{"compound": "AsGdOZn", "space_group": "P4/nmm", "system": "(100) facet, 5.9 Å thin film", "method": "PBEsol", "total magnetic moment per atom [μ_B/atom]": 1.75}
{"compound": "Ga4O8Si", "space_group": "C2/m", "system": "(001) facet, 15.1 Å thin film", "method": "HSE06", "specific surface energy [J m-2]": 1.46}
{"compound": "ordered WS0.5Te1.5", "space_group": "Pmn21", "system": "neutral tungsten monovacancy (next to 6 Te), pure-element reservoirs, 24-atom supercell", "method": "rVV10", "defect formation energy [eV]": 1.75}
{"compound": "Ge2Pd7Sc", "space_group": "I4/mmm", "system": "(100) facet, 6.0 Å thin film", "method": "r²SCAN", "specific surface energy [J m-2]": 1.50}
{"compound": "BaNb2O6Ti2", "space_group": "P4/mmm", "system": "neutral titanium monovacancy, pure-element reservoirs, 33-atom supercell", "method": "r²SCAN", "defect formation energy [eV]": 4.46}
{"compound": "ordered Sr0.5Ca0.5CuF4", "space_group": "I-4", "system": "chromium substitutional on copper (site 2 of 2), 1 out of 8", "method": "HSE06", "calculated occupied-unoccupied gap [eV]": 1.398, "total spin moment ms of the cell [μ_B]": 9, "highest spin moment of any atom [μ_B]": 2.590}
{"compound": "ordered Mg0.5Cd0.5S0.5Se0.5", "space_group": "Cm", "method": "HSE06", "calculated maximum bandgap in the neighbourhood of the Fermi energy [eV]": 2.593, "calculated occupied-unoccupied gap [eV]": 2.593}
{"compound": "InNbO3", "space_group": "R-3", "system": "sheet, layer count 4", "method": "HSE06", "calculated energy gap [eV]": 1.18}
{"compound": "RhRu2Sn3U3", "space_group": "P-6", "method": "OFR2", "remark": "doubtful: it includes the strain energy of another functional's geometry", "formation energy per atom [eV per atom]": -0.32}
{"compound": "La6SbTe3S2", "space_group": "C2/m", "system": "(010) surface, 19.6 Å film", "method": "BEEF-vdW", "work function Φ [eV]": 2.78}
{"compound": "GdP5", "space_group": "P21/m", "system": "(001) surface, 15.5 Å film", "method": "r²SCAN", "remark": "doubtful: the cells may differ in a second way, such as a distortion that only some of them made, so their differences needn't come from the stated change", "specific surface energy [J m-2]": 1.11}
{"compound": "Pd2Sc3Zn7", "space_group": "C2/m", "method": "PBEsol", "mean density of states in a window of roughly ±0.4 eV centred on EF [states/eV per atom]": 0.759}
{"compound": "molybdenum digermanide (MoGe2)", "space_group": "P6222", "method": "PBEsol", "formation energy per atom [eV per atom]": -0.20}
{"compound": "SrMg2Ag", "space_group": "Cmcm", "system": "(001) surface, 8.4 Å film", "method": "HSE06", "remark": "doubtful: it includes the strain energy of another functional's geometry", "specific surface energy [J m-2]": 0.75}
{"compound": "ordered Cd0.25Zn0.75S", "space_group": "Pmn21", "experiment": "Cd0.25Zn0.75S (alloy, P63mc): band gap = 3.2 eV (film, optical absorption)", "method": "MS0", "calculated direct gap Eg,dir [eV]": 2.292}
{"compound": "ordered Hf0.75Ti0.25S1.75Se0.25", "space_group": "Cm", "system": "neutral sulfur monovacancy (site 6 of 7), simulation box of 36 atoms", "method": "rVV10", "total spin moment ms of the cell [μ_B]": 1.994, "highest spin moment of any atom [μ_B]": 0.403}
{"compound": "chalcopyrite CdSiAs2", "space_group": "I-42d", "system": "Hf substituting for Cd, 1 in 10", "method": "r²SCAN", "total spin moment ms of the cell [μ_B]": 1.998, "highest spin moment of any atom [μ_B]": 0.703}
{"compound": "La3RhAl3Sn2", "space_group": "P-62m", "system": "(10-10) surface, 19.3 Å film", "method": "optPBE-vdW", "mean density of states in a window of roughly ±0.2 eV centred on EF [states/eV per atom]": 0.525}
{"compound": "NaHF2", "space_group": "Pnnm", "method": "r²SCAN", "lattice parameter a [angstrom]": 4.690, "unit-cell parameter b [angstrom]": 5.465}
{"compound": "ordered Ta0.6Nb0.4W", "space_group": "P2/m", "system": "(110) facet, 7.1 Å thin film", "method": "r²SCAN", "remark": "doubtful", "mean density of states in a window of roughly ±0.2 eV centred on EF [states/eV per atom]": 0.874}
{"compound": "Au4Ba3", "space_group": "Immm", "system": "(010) facet, 11.7 Å thin film", "method": "LDA", "remark": "doubtful: it includes the strain energy of another functional's geometry", "specific surface energy [J m-2]": 0.94}
{"compound": "triclinic CaGe2O5", "system": "sodium substitutional on germanium (site 1 of 3), 1 out of 8", "method": "DSH", "calculated maximum bandgap in the neighbourhood of the Fermi energy [eV]": 4.401, "calculated occupied-unoccupied gap [eV]": 4.401, "total spin moment ms of the cell [μ_B]": 3, "highest spin moment of any atom [μ_B]": 0.838}
{"compound": "TaCuAl6", "space_group": "P4/mmm", "system": "neutral Al vacancy (next to 8 Al and 4 Ta), 32-atom cell", "method": "PBEsol", "mean density of states in a window of roughly ±0.4 eV centred on EF [states/eV per atom]": 0.493}
{"compound": "CuPd4", "space_group": "I4/mmm", "system": "(110) facet, 3.9 Å thin film", "method": "BEEF-vdW", "work function Φ [eV]": 5.24}
{"compound": "TlSe-type In0.5Ga0.5Te", "system": "tin substitutional on indium, 1 out of 8", "method": "PBEsol", "remark": "doubtful: the cell's symmetry or starting geometry may have kept it from a lower structure", "energy of substitution [eV]": 0.39}
{"compound": "BPd6Y2", "space_group": "P4/mmm", "method": "PBEsol", "mean density of states in a window of roughly ±0.4 eV centred on EF [states/eV per atom]": 0.368}
{"compound": "AlIn5P5Sb", "space_group": "P3m1", "system": "neutral aluminum monovacancy, pure-element reservoirs, 48-atom supercell", "method": "HSE06", "remark": "doubtful: it includes the strain energy of another functional's geometry", "defect formation energy [eV]": 4.28}
{"compound": "Pd9Ta2V", "space_group": "P4/mmm", "system": "neutral palladium monovacancy (site 2 of 4), simulation box of 24 atoms", "method": "r²SCAN", "remark": "not the ground state", "electron spin polarization in an energy window around EF [%]": 29.65, "total spin moment ms of the cell [μ_B]": 6.104, "highest spin moment of any atom [μ_B]": 2.424}
{"compound": "GaS2SbTe", "space_group": "Cc", "system": "(010) facet, 18.6 Å thin film", "method": "r²SCAN", "remark": "doubtful: it includes the strain energy of another functional's geometry", "specific surface energy [J m-2]": 0.11}
{"compound": "CaO4Sn2", "space_group": "Imma", "system": "antimony substitutional on tin (6-fold site), 1 out of 8", "method": "HSE06", "energy of substitution [eV]": 2.16}
{"compound": "Cu2S4V", "space_group": "P-42m", "method": "r²SCAN", "mean density of states in a window of roughly ±0.2 eV centred on EF [states/eV per atom]": 0.772}
{"compound": "La6RhSb2", "space_group": "P31m", "method": "vdW-DF-cx", "mean density of states in a window of roughly ±0.4 eV centred on EF [states/eV per atom]": 1.226}